{"compound": "Pd₅C₃Bi", "space_group": "Cm", "method": "DFT (r2SCAN)", "net magnetic moment μ [μ_B/atom]": 0.0}
{"compound": "CoIrBe₂", "space_group": "Fm3̄m", "method": "DFT (r2SCAN)", "B_0 [GPa]": 203}
{"compound": "CuFeO(AsO₄)", "space_group": "Pnma", "method": "r2SCAN+U", "net magnetic moment μ [μ_B/atom]": 0.5}
{"compound": "AcMgAgSb₂", "space_group": "P3m1", "method": "r2SCAN+rVV10", "calculated density [g/cc]": 6.76, "E_compound − E_competing phases [meV per atom]": 5, "cohesive energy per atom [eV per atom]": 3.67}
{"compound": "BaIrO₅", "space_group": "P1̄", "method": "DFT (r2SCAN)", "energy gain ΔE of the lowest spin order identified, collinear or noncollinear, vs. the candidate's own order [meV per magnetic atom]": 0.0, "non-collinear energy gain ΔE at fixed cell and atomic positions [meV per magnetic atom]": 0.0, "E(lowest collinear) − E(noncollinear) [meV per magnetic atom]": 0.0, "energy gain of noncoplanar order over the lowest coplanar or collinear state [meV per magnetic atom]": 0.0, "ΔE = E(FM) − E(lowest order, noncollinear included) [meV per magnetic atom]": 30, "net magnetization μ₀M with unconstrained spin directions [T]": 0.00}
{"compound": "Ba₂ZnZrS₅", "space_group": "I4/mmm", "method": "DFT (r2SCAN)", "enthalpy of formation [eV per atom]": -1.8}
{"compound": "LaFeF6", "space_group": "P21/m", "method": "r2SCAN+U", "cell volume per atom [Å³/atom]": 14}
{"compound": "CrRuO₅", "space_group": "P1̄", "method": "r2SCAN+rVV10", "largest site-resolved magnetic moment [μ_B]": 0.21, "magnetic polarization J [T]": 0.00, "FM stabilisation energy against the most favourable competing order [meV per magnetic atom]": -7}
{"compound": "NbMoMn₃P₅", "space_group": "Pmc2₁", "system": "no spin", "method": "r2SCAN+rVV10", "calculated density [g/cc]": 6.57, "cohesive energy per atom [eV per atom]": 4.67, "D(E_F) [per eV per atom]": 0.585}
{"compound": "Cu₅AlO₄", "space_group": "P1", "method": "DFT (r2SCAN)", "cell volume per atom [Å³/atom]": 11}
{"compound": "Bi₂CrS₄", "space_group": "P3", "method": "r2SCAN+rVV10", "calculated density [g/cc]": 6.02, "E_compound − E_competing phases [meV per atom]": 78, "cohesive energy per atom [eV per atom]": 3.60, "D(E_F) [per eV per atom]": 0.05}
{"compound": "BaMnGe", "space_group": "P4/nmm", "method": "DFT (r2SCAN)", "net magnetic moment μ [μ_B/atom]": 0.0}
{"compound": "calcite-type AlBO₃", "system": "compare: mixture", "experimental value": "volume 7.91 Å³/atom (diffraction)", "method": "DFT-LDA", "volume in the local-density approximation [Å³/atom]": 7.71, "LDA-calculated formation enthalpy ΔH_f at 0 K [eV per atom]": -3.085}
{"compound": "NaAl₅P₄Te₂", "space_group": "I4̄m2", "method": "hybrid DFT (HSE06)", "calculated E_gap [eV]": 1.0}
{"compound": "NaBaTaReO6", "space_group": "P42/mmc", "method": "hybrid DFT (HSE06)", "HSE06 Young's modulus [GPa]": 291, "G_HSE06 [GPa]": 115, "bulk modulus of elasticity [GPa]": 204}
{"compound": "BaCoGaN2", "space_group": "R-3m", "method": "DFT (r2SCAN)", "calculated density [g/cc]": 5.37, "E_compound − E_competing phases [meV per atom]": 295, "cohesive energy per atom [eV per atom]": 4.13, "D(E_F) [per eV per atom]": 0.28}
{"compound": "LiZn₂FeS₄", "space_group": "Pmc2₁", "system": "(100) slab", "method": "DFT (r2SCAN)", "remark": "perhaps lowered by a distortion", "surface formation energy [J m⁻²]": 0.5}
{"compound": "SrLa₂Al₂CrO₉", "space_group": "I4/mmm", "method": "hybrid DFT (HSE06)", "HSE06 Young's modulus [GPa]": 320, "G_HSE06 [GPa]": 129, "bulk modulus of elasticity [GPa]": 204}
{"compound": "VNiC", "space_group": "P1̄", "method": "DFT (r2SCAN)", "calculated density [g/cc]": 6.92, "E_compound − E_competing phases [meV per atom]": 92, "cohesive energy per atom [eV per atom]": 5.96, "D(E_F) [per eV per atom]": 0.69}
{"compound": "Cr₂MnGaC", "space_group": "P4/mmm", "method": "DFT (r2SCAN)", "enthalpy of formation [eV per atom]": -0.1}
{"compound": "CaNiIn₂O₅", "space_group": "Pbam", "method": "r2SCAN+U", "enthalpy of formation [eV per atom]": -2.1}
{"compound": "SrMn₂P₂", "space_group": "I4/mmm", "method": "r2SCAN+rVV10", "cell volume per atom [Å³/atom]": 19}
{"compound": "cubic Cs₂AgSbCl₆", "system": "(111) slab", "method": "DFT (r2SCAN)", "VBM depth below vacuum [eV]": 5.2}
{"compound": "Zn4PF5", "space_group": "P-4m2", "method": "r2SCAN+rVV10", "net magnetic moment μ [μ_B/atom]": 0.0}
{"compound": "Nb2Fe3Al", "space_group": "P63/mmc", "system": "double counting: fixed, bands: pbesol, kelvin: 600", "method": "PBEsol+DMFT at 600 K with a fixed double counting", "magnetic-ion contribution to the states at the poorer edge of the DMFT gap (0 if there is no gap or a wide band sets it) [%]": 0.00}
{"compound": "Ti₄NbWN₆", "space_group": "Cm", "method": "DFT (r2SCAN)", "calculated density [g/cc]": 7.78, "E_compound − E_competing phases [meV per atom]": 113, "cohesive energy per atom [eV per atom]": 6.64, "D(E_F) [per eV per atom]": 0.38}
{"compound": "KBaNbMoO₆", "space_group": "P4̄3m", "system": "double counting: following, bands: r2scan, kelvin: 600", "method": "r2SCAN+DMFT at 600 K, paramagnetic", "DMFT spectral gap in the paramagnetic state [eV]": 0.0, "largest persistent on-site moment along one axis in the paramagnetic DMFT solution [μ_B]": 1.32, "maximum DMFT instantaneous local moment √⟨m_z²⟩ [μ_B]": 1.98}
{"compound": "V₅Si₃", "space_group": "C2/m", "experimental value": "V5Si3 (I4/mcm): volume 13.21 Å³/atom (diffraction)", "method": "DFT (r2SCAN)", "cell volume per atom [Å³/atom]": 13}
{"compound": "Ti₈RuCu₂Te", "space_group": "P1̄", "method": "HSE06+D3", "cell volume per atom [Å³/atom]": 15}
{"compound": "Li₁₁Cr₃Ti₄O₁₈", "space_group": "C2/m", "method": "r2SCAN+U", "B_0 [GPa]": 125}
{"compound": "SrLa₂CuO₅", "space_group": "P4/mmm", "method": "DFT (r2SCAN)", "cell volume per atom [Å³/atom]": 15}
{"compound": "FeRu₄AlB₂", "space_group": "P6̄m2", "method": "DFT (r2SCAN)", "enthalpy of formation [eV per atom]": -0.2}